| Formula | Symmetry | Method | Volume [Å³/atom] | experiment |
|---|---|---|---|---|
| ZnTe | F-43m | mBEEF | 29.2 | volume 28.22 Å³/atom (diffraction) |
| CsRbPb2F6 | #6 | PET-MAD-S 1.6 (machine-learned potential) | 23.7 | - |